{"compound": "LiBeN", "space_group": "P213", "method": "DFT-r2SCAN", "magnetic moment [μ_B/atom]": 0.00}
{"compound": "CeN", "space_group": "Fm-3m", "method": "DFT (LDA)", "V/N [Å³ per atom]": 15.2, "measured": "volume 15.73 Å³/atom (diffraction)"}